Compound  Symmetry  Theory  Remark  Result  experiment
Bi3NbO7  C2221  r2SCANh  -  computed minimum direct band gap 3.10 eV; density 8.50 g cm⁻³  -
CuMn2P2N5  Cmc21, orthorhombic  DFT-HSE06  -  computed minimum direct band gap 3.84 eV  -
Li6BeO4  P63mc  DFT-HSE06  -  computed minimum direct band gap 6.79 eV  -
Zn4H2SeBr4  Cmc21, orthorhombic  DFT-HSE06  -  computed minimum direct band gap 4.33 eV; computed electronic band gap Eg with SOC included 4.17 eV; density 3.58 g cm⁻³; energy relative to competing phases 53 meV per atom  -
TiPtSi  F-43m  DFT-HSE06  -  computed minimum direct band gap 2.65 eV  -
SrAl2O(BO3)2  P-6  DFT-HSE06  -  computed minimum direct band gap 6.50 eV  -
SiTeSe  I212121  DFT-HSE06  -  computed minimum direct band gap 2.01 eV; computed electronic band gap Eg with SOC included 1.92 eV  -
KAuS  Pnma, orthorhombic  DFT-HSE06  -  computed minimum direct band gap 3.04 eV; computed electronic band gap Eg with SOC included 2.75 eV  -
ZrSnO4  P-421m, tetragonal  DFT-r2SCAN  -  computed minimum direct band gap 3.41 eV  -
Rb6PdGe4Cl24  Cm, monoclinic  DFT-HSE06  -  computed minimum direct band gap 2.71 eV; computed electronic band gap Eg with SOC included 2.57 eV  -
KTaN2  I-42d, tetragonal  SCAN  -  computed minimum direct band gap 3.09 eV  KTaN2 (Pbca): band gap 2.5 eV (powder, diffuse reflectance)
CrC2O4F6  R-3m  DFT-HSE06  -  computed minimum direct band gap 2.14 eV  -
ScIn(OCN)2(OH)4  P1, triclinic  DFT-HSE06  -  computed minimum direct band gap 6.54 eV; computed electronic band gap Eg with SOC included 6.32 eV; density 2.52 g cm⁻³; energy relative to competing phases 107 meV per atom  -
NaBaMgGaSe4  I-4, tetragonal  DFT-r2SCAN  -  computed minimum direct band gap 2.80 eV  -
Cu3VO4  I-42m, tetragonal  DFT-HSE06  -  computed minimum direct band gap 2.00 eV  optical gap 1.17 eV (roughly, at an unstated temperature, by diffuse reflectance, on a powder)
SrTiN2  P4/nmm, tetragonal  DFT-HSE06  -  computed minimum direct band gap 1.96 eV  band gap 1.63 eV (polycrystal, optical absorption edge)
KTlRe2O8  P21, monoclinic  DFT-r2SCAN  -  computed minimum direct band gap 3.94 eV  -
ZnAl2S4  I-4  DFT-HSE06  -  computed minimum direct band gap 4.34 eV  -
ordered TiNiGe0.5Si0.5  P-4m2, tetragonal  DFT-HSE06  -  computed minimum direct band gap 0.94 eV  -
TlAgSc2Te4  Cmcm, orthorhombic  DFT-HSE06  -  computed minimum direct band gap 0.99 eV; computed electronic band gap Eg with SOC included 0.76 eV; density 6.43 g cm⁻³; energy relative to competing phases 78 meV per atom  -
Zn3GeP2Se2  P-4m2  DFT-HSE06  -  computed minimum direct band gap 1.36 eV; computed electronic band gap Eg with SOC included 1.28 eV  -
Bi2VTe4  R-3m, rhombohedral  DFT-HSE06  -  computed minimum direct band gap 1.24 eV  -
Ag2Ti2O2(AsO4)(PO4)  Pna21  DFT-HSE06  -  computed minimum direct band gap 4.07 eV  -
K2TiOS2  P21/c, monoclinic  r2SCAN+rVV10  -  computed minimum direct band gap 2.81 eV  -
Mg4P6N12Te  P63mc, hexagonal  DFT-HSE06  -  computed minimum direct band gap 4.97 eV  -
Tl2SnCl6  Fm-3m  DFT-HSE06  -  computed minimum direct band gap 3.78 eV  -
CsPrMgCd2S5  P3m1, trigonal  DFT-HSE06  4f levels left out  computed minimum direct band gap 3.01 eV; computed electronic band gap Eg with SOC included 2.97 eV  -
TmAgTe2  P-3m1, trigonal  DFT-HSE06  4f levels left out  computed minimum direct band gap 1.89 eV; computed electronic band gap Eg with SOC included 0.91 eV  -
Sr4Zn4Sn18Ge  I-43m, cubic  DFT-HSE06  -  computed minimum direct band gap 0.34 eV  -
RbK2InAs2  Cmce, orthorhombic  DFT-HSE06  -  computed minimum direct band gap 1.12 eV  -
TaRhGe  F-43m, cubic  r2SCAN+rVV10  -  computed minimum direct band gap 1.81 eV  -
ZnAs2  I4122, tetragonal  DFT-HSE06  -  computed minimum direct band gap 1.49 eV; computed electronic band gap Eg with SOC included 0.99 eV; density 5.50 g cm⁻³; energy relative to competing phases 74 meV per atom  ZnAs2 (P21/c): band gap 0.92 eV, density 5.08 g/cm³